First-principles data

K2NiF4-type dicalcium silicate (space group I4/mmm, no. 139)
functional: HSE06
remark: without LO-TO splitting
maximum zone-center phonon frequency (no LO-TO splitting): 741 1/cm

K2HfCl2I4 (space group C2/m), +2.4% uniaxial strain along [001]
functional: r2SCAN
remark: without LO-TO splitting
maximum zone-center phonon frequency (no LO-TO splitting): 296 1/cm

AlB₃P₂As₂ (space group P3m1, no. 156), -1% biaxial strain parallel to (0001)
functional: r2SCAN
remark: without LO-TO splitting
maximum zone-center phonon frequency (no LO-TO splitting): 742 1/cm

Zn₃Hg₂Se₄Te (space group R3m, no. 160)
functional: PET-MAD-S 1.6 (machine-learned potential)
remark: without LO-TO splitting
maximum zone-center phonon frequency (no LO-TO splitting): 228 1/cm

BiLaBa₂O₆ (space group C2/m, no. 12), uniaxially strained by -3% along [010]
functional: r2SCAN
remark: without LO-TO splitting
maximum zone-center phonon frequency (no LO-TO splitting): 659 1/cm

RuSrTeO₆ (space group P312, no. 149), -2.4% uniaxial deformation along [0001], cell otherwise fixed
functional: PBEsol
remark: without LO-TO splitting
maximum zone-center phonon frequency (no LO-TO splitting): 670 1/cm

In5P2Sb3 (space group I-4m2)
functional: r2SCAN
remark: without LO-TO splitting
maximum zone-center phonon frequency (no LO-TO splitting): 291 1/cm

stannite Cu2ZnGeSe4 (space group I-42m), -3.6% uniaxial strain along [100]
functional: LDA
remark: without LO-TO splitting
maximum zone-center phonon frequency (no LO-TO splitting): 269 1/cm

Ti3Pt2Al (space group P4/mmm)
functional: PBEsol
remark: without LO-TO splitting
maximum zone-center phonon frequency (no LO-TO splitting): 324 1/cm

InAuBa (space group P6̄m2, no. 187), using the BaPdIn cell parameters
functional: HSE06
remark: without LO-TO splitting
maximum zone-center phonon frequency (no LO-TO splitting): 151 1/cm

chromium tetraboride (CrB₄) (space group Immm, no. 71)
functional: PBEsol
remark: without LO-TO splitting
maximum zone-center phonon frequency (no LO-TO splitting): 962 1/cm

AcCsSeTe (space group R3m, no. 160), -2.4% uniaxial deformation along [0001], cell otherwise fixed
functional: PBEsol
remark: without LO-TO splitting
maximum zone-center phonon frequency (no LO-TO splitting): 130 1/cm

gamma-nitrogen, P = 3 GPa
functional: CHGNet 0.3.0+D3(BJ) (machine-learned potential)
remark: without LO-TO splitting
maximum zone-center phonon frequency (no LO-TO splitting): 2429 1/cm
experiment: N2 (Pa-3) at ambient pressure: highest zone-centre phonon 2328 cm⁻¹ (Raman)

CdSiF6 (space group R-3), -2% biaxial strain in the (10-10) plane
functional: r2SCAN
remark: without LO-TO splitting
maximum zone-center phonon frequency (no LO-TO splitting): 715 1/cm

Hg2GeTe4 (space group I-4)
functional: rev-vdW-DF2
remark: without LO-TO splitting
maximum zone-center phonon frequency (no LO-TO splitting): 211 1/cm

ZrTi₄N₄ (space group I4/m, no. 87)
functional: PBEsol
remark: without LO-TO splitting
maximum zone-center phonon frequency (no LO-TO splitting): 583 1/cm

MoInO₄F (space group C2/m, no. 12), P = 6 GPa
functional: PBEsol
remark: without LO-TO splitting
maximum zone-center phonon frequency (no LO-TO splitting): 991 1/cm

VHfGe₂ (space group Imm2, no. 44)
functional: PET-OMat-S (machine-learned potential)
remark: without LO-TO splitting
maximum zone-center phonon frequency (no LO-TO splitting): 293 1/cm

Lu5C (space group R-3m)
functional: PET-OMAD-S (machine-learned potential)
remark: without LO-TO splitting
maximum zone-center phonon frequency (no LO-TO splitting): 438 1/cm

Pd₃Ca₂Si (space group R3̄m, no. 166), -1% biaxial strain parallel to (112̄0)
functional: PET-OMat-S (machine-learned potential)
remark: without LO-TO splitting
maximum zone-center phonon frequency (no LO-TO splitting): 276 1/cm

CuSi (space group Immm, no. 71), P = 5 GPa
functional: PBEsol
remark: without LO-TO splitting
maximum zone-center phonon frequency (no LO-TO splitting): 451 1/cm

AlGa₃AsSb₃ (space group P3m1, no. 156), uniaxially strained by -1% along [112̄0]
functional: r2SCAN
remark: without LO-TO splitting
maximum zone-center phonon frequency (no LO-TO splitting): 332 1/cm

ZnIrHfY (space group F4̄3m, no. 216)
functional: MACE-MPA-0 (machine-learned potential)
remark: without LO-TO splitting
maximum zone-center phonon frequency (no LO-TO splitting): 173 1/cm

Ni₂CaLa₂ (space group Cmmm, no. 65)
functional: PBEsol
remark: without LO-TO splitting
maximum zone-center phonon frequency (no LO-TO splitting): 157 1/cm